At the GFN1-xTB (tight binding) level, Mo4S3Se4Te (Cm) (+1.6% uniaxial strain along [010]) shows a harmonic average of the effective mass of holes over crystal directions of 2.099 m₀.

According to DFT-LDA, SrNiSnH (P4/nmm) (-2.4% biaxial strain in the (100) plane) has a cell volume per atom of 17.5 A^3/atom.

According to GGA-PBEsol, Cu3TaTe4 (P-43m) has an a-axis lattice constant of 5.863 Å, a crystal density of 7.268 g/cm^3 and a mean nearest-neighbour (NN) spacing of 2.587 Å. In the lab, Cu3TaTe4 (P-43m) shows a = 5.928 Å (powder, X-ray diffraction).

At the vdW-DF level, CoNiSi (P3m1) (remark: doubtful: it includes the strain energy of another functional's geometry) shows a ΔHf of -0.24 eV per atom.

At the RPBE level, cementite (Fe3C) (under uniaxial strain of -1% in the [001] direction) shows an average DOS within approximately ±0.4 eV of the Fermi level of 0.820 states/eV per atom, a spin polarization near EF of -24.65 % and a largest local spin magnetic moment μ_spin of 2.031 Bohr magnetons.

At the PET-OMat-S (machine-learned potential) level, orthorhombic CrB (under uniaxial strain of +2% in the [010] direction) shows an elastic strain energy of 4.965 meV/atom and a uniaxial stress (+ tensile, − compressive) of 9.422 GPa.

At the PET-OMat-S (machine-learned potential) level, MnFeAu2 (Pmmm) (remark: doubtful: it relaxed to a cell whose proportions differ from the given one's by over 8%) shows a compression modulus of 123 GPa.

At the GGA-PBE level, TiNbMo2 (Fm-3m) shows a total DOS at the Fermi energy of 1.199 states/eV per atom, a Fermi velocity averaged over the Fermi surface of 4.754 10⁵ m/s, a modulus of rigidity (Hill average) of 41.11 GPa, a polycrystalline Young's modulus (Hill) of 115.2 GPa, a C11 of 281.4 GPa and a C12 of 148.1 GPa.

According to vdW-DF-cx, Sn4PtSe10 (P-3m1) (remark: doubtful: the gap is so narrow that the bands may be crossed or inverted) has a calculated band-gap energy of 0.12 eV.

According to PBE+D3(BJ), ordered ZrS1.5Se0.5 (P3m1) has a cell volume per atom of 22.3 A^3/atom.

At the GGA-PBEsol level, YScIn2N4 (P2/m) (under uniaxial strain of +1% in the [100] direction) shows a cell volume per atom of 12.6 A^3/atom.

At the GGA-PBE level, rock-salt CaS (Fm-3m) (+2.25% shear strain between [110] and [001]) shows a calculated band-gap energy of 2.35 eV. Experimentally, unstrained CaS (cubic, Fm-3m) has a band gap of 4.52 eV (single crystal, indirect, optical absorption).